Task: estimate the PBE+D3(BJ) result for In3GaTe2Se2 (P3m1) ((0001) biaxial strain, ε = -1%).
Answer: unit-cell edge length a 4.072 Å, unit cell dimension c 17.05 Å, volumetric mass density 5.610 g/cm3, ⟨d_NN⟩ 2.692 Å, shortest bond length from Ga to its first coordination sphere 2.622 Å and maximum distance from Ga to its first-shell neighbors 2.679 Å

Q: What does DFT (PBEsol) give for Co2Pd2Ni (R3m)?
A: The formation energy per atom is 0.1 eV/atom.

Q: What does DFT (PBE) give for antiperovskite Ti3TlN?
A: The average volume per atom is 15 Å³/atom.

Task: estimate the r2SCAN meta-GGA result for SbSe3 (P4/mmm) (sheared by +5.4% between the [001] and [100] axes).
Answer: mean density of states in a window of roughly ±0.2 eV centred on E_F 0.561 states/eV per atom, elastic strain energy 2.593 meV/atom and shear stress component 0.576 GPa

Q: What does PET-OMat-S (machine-learned potential) give for Zn2SSe (P3m1) (P3m1-ordered, unlike-pair fraction 38%)?
A: The energy relative to the P63mc ordering is -0.042 meV/atom.

Q: What does MACE-MPA-0 (machine-learned potential) give for GeSnO3 (Amm2)?
A: The average volume per atom is 14 Å³/atom.

Task: estimate the PET-MAD-S 1.6 (machine-learned potential) result for V2TaMoP4 (P-6m2) (-3% biaxial strain in the (0001) plane).
Answer: elastic strain energy 27.01 meV/atom and average of the two in-plane principal stresses (tension taken as positive) -10.94 GPa

Q: What does PBE0 give for PbCd5S2Se4 (Cm) (uniaxial strain ε = -0.75% along [010])?
A: The calculated E_g is 2.2 eV.

As measured, PdS2 (Pbca) has a volume of 18.99 Å³/atom (diffraction).
Task: estimate the PBE+D3(BJ) result for PdS2 (Pbca).
Answer: average volume per atom 18 Å³/atom

In the lab, PtSe2 (layered, P-3m1) shows a C33 of 31.8 GPa (film, low-frequency Raman and coherent phonon spectroscopy).
Task: estimate the PBE+D3(BJ) result for PtSe2 (P-3m1) (constrained to the HfSe2 lattice).
Answer: second-order elastic constant C11 121.5 GPa, second-order elastic constant C12 34.63 GPa, second-order elastic constant C13 2.07 GPa, second-order elastic constant C33 -3.21 GPa and second-order elastic constant C44 2.05 GPa

Q: What does r2SCAN meta-GGA give for Ga2InP3 (P3m1) ((0001) biaxial strain, ε = -2.25%)?
A: The unit-cell edge length a is 3.868 Å, the unit cell dimension c is 9.845 Å, the volumetric mass density is 4.519 g/cm3, the ⟨d_NN⟩ is 2.372 Å, the shortest bond length from In to its first coordination sphere is 2.463 Å and the maximum distance from In to its first-shell neighbors is 2.541 Å.

Task: estimate the DFT (PBEsol) result for Na3Bi2 (C2/c) (uniaxial strain ε = -2.4% along [100]).
Answer: average volume per atom 30 Å³/atom

Task: estimate the DFT (PBEsol) result for YSc2InN4 (R3m).
Answer: average volume per atom 12 Å³/atom

Q: What does DFT (PBEsol) give for Li2TaNbO6 (R-3) (+1% uniaxial strain along [11-20])?
A: The average volume per atom is 11 Å³/atom.

Task: estimate the DFT (PBEsol) result for RuCoSi2 (P4/mmm).
Answer: lowest zone-center optical phonon frequency (negative if imaginary) 133.6 cm-1

Q: What does AM05 give for W3Ag (P2/m) (+1% biaxial strain in the (010) plane)?
A: The mean density of states in a window of roughly ±0.2 eV centred on E_F is 0.693 states/eV per atom, the elastic strain energy is 4.394 meV/atom and the average of the two in-plane principal stresses (tension taken as positive) is 4.329 GPa.

Q: What does mBJ give for Ga3Sc2AlPN5 (P3) (+1.5% biaxial strain in the (11-20) plane)?
A: The calculated min. direct gap is 3.246 eV.

Q: What does optB88-vdW give for Fe2Co2N (P4/mmm) (under an applied pressure of 2.5 GPa)?
A: The net magnetization is 1.5 μ_B/atom.

Q: What does HSE06@PBE give for Sn2ZrGeS4Se4 (C2)?
A: The calculated E_g is 2.4 eV.

As measured, SiO2 (P42/mnm) has a shear modulus of 220 GPa (stishovite, 298 K, Voigt-Reuss-Hill average), a Young's modulus of 531 GPa (ultrasonic sound velocities), a C11 of 466 GPa (stishovite, Brillouin scattering), a C12 of 211 GPa (stishovite (rutile structure), 298 K), a C13 of 203 GPa (stishovite (rutile structure), 298 K) and a C33 of 762 GPa (single crystal, Brillouin scattering).
Task: estimate the CHGNet 0.3.0 (machine-learned potential) result for stishovite (SiO2).
Answer: G_Hill 147.6 GPa, polycrystalline Young's modulus (Hill) 358.3 GPa, second-order elastic constant C11 296.5 GPa, second-order elastic constant C12 153.2 GPa, second-order elastic constant C13 131.9 GPa and second-order elastic constant C33 484.7 GPa

Q: What does DFT (PBE) give for WP (Fm-3m) (under an applied pressure of 10 GPa)?
A: The mean density of states in a window of roughly ±0.2 eV centred on E_F is 1.033 states/eV per atom and the enthalpy per atom referenced to the WC-type polymorph is 843.3 meV/atom.

In the lab, CsF (Fm-3m) shows a band gap of 9.9 eV.
Task: estimate the GW (G0W0 from PBE) result for NaCl-type CsF.
Answer: calculated E_g 8.2 eV

Measurements on Pd (Fm-3m) find a shear modulus of 48.3 GPa, a Young's modulus of 117 GPa (fcc), a C11 of 227.1 GPa (single crystal, 300 K) and a C12 of 176.04 GPa (fcc, single crystal, 300 K, adiabatic).
Q: What does DFT (PBEsol) give for Pd (Fm-3m)?
A: The mean density of states in a window of roughly ±0.2 eV centred on E_F is 2.126 states/eV per atom, the Fermi-surface average of v_F is 2.943 10⁵ m/s, the G_Hill is 53.22 GPa, the polycrystalline Young's modulus (Hill) is 146.9 GPa, the second-order elastic constant C11 is 245.5 GPa and the second-order elastic constant C12 is 183.7 GPa.

Task: estimate the PET-MAD-S 1.6+D3(BJ) (machine-learned potential) result for Ge3Si3N8 (P-6).
Answer: average volume per atom 11 Å³/atom

Task: estimate the GFN1-xTB (tight binding) result for In7NP6 (Imm2) (sheared by +3.6% between the [010] and [001] axes).
Answer: elastic strain energy 3.345 meV/atom and shear stress component 1.183 GPa

Task: estimate the DFT (PBEsol) result for Ti3Co2NiSi3 (Amm2) (+1.5% uniaxial strain along [100]).
Answer: average volume per atom 13 Å³/atom

Task: estimate the DFT (PBEsol) result for BaCaHfZrO6 (Pmmm).
Answer: average volume per atom 14 Å³/atom

Q: What does BLYP give for rock-salt ScS (remark: without LO-TO splitting)?
A: The highest-frequency Γ mode without LO–TO splitting is 268 cm-1.

Q: What does DFT (PBE) give for Sn2Si3Ge5 (Cm) (remark: doubtful: it includes the strain energy of another functional's geometry)?
A: The formation energy per atom is 0.1 eV/atom.

Experimentally, HgGa2S4 (I-4) has a smallest direct gap of 2.85 eV (single crystal, 300 K, approximate, onset of direct transitions, Schottky barrier photosensitivity spectrum).
Q: What does HSE06@PBE give for HgGa2S4 (Ama2)?
A: The calculated min. direct gap is 1.614 eV.

Task: estimate the PET-OMat-S (machine-learned potential) result for Ge5HfN8 (I-4).
Answer: lowest zone-center optical phonon frequency (negative if imaginary) 54.31 cm-1

Q: What does PW91 give for RuCoCu4Al6 (P2/m) (under an applied pressure of 6 GPa)?
A: The mean density of states in a window of roughly ±0.4 eV centred on E_F is 0.431 states/eV per atom.